SnClF (space group P4/nmm) by HSE06 hybrid DFT => calculated least direct gap 3.88 eV, calculated band gap with spin-orbit coupling 3.22 eV
BaAg2Te2 (barium silver telluride) (space group C2/m) by r2SCAN meta-GGA => calculated least direct gap 1.37 eV
Ba4PtS3 (space group Pm-3m) by HSE06 hybrid DFT => calculated least direct gap 2.39 eV
Sb2Se2S (space group R-3m) by HSE06 hybrid DFT => calculated least direct gap 0.16 eV; vs lab value: Sb2Se2S (alloy, Pnma): band gap 1.25 eV (nanostructure, optical absorption)
Hg2Zn2(SO4)3 (space group P1) by r2SCAN meta-GGA => calculated least direct gap 3.66 eV
Zr2N2Se (space group P63/mmc) by HSE06 hybrid DFT => calculated least direct gap 2.49 eV
BaTi(AsO4)2 (space group C2/m) by HSE06 hybrid DFT => calculated least direct gap 4.37 eV
CsWAsO6 (space group P312) by r2SCAN meta-GGA => calculated least direct gap 2.17 eV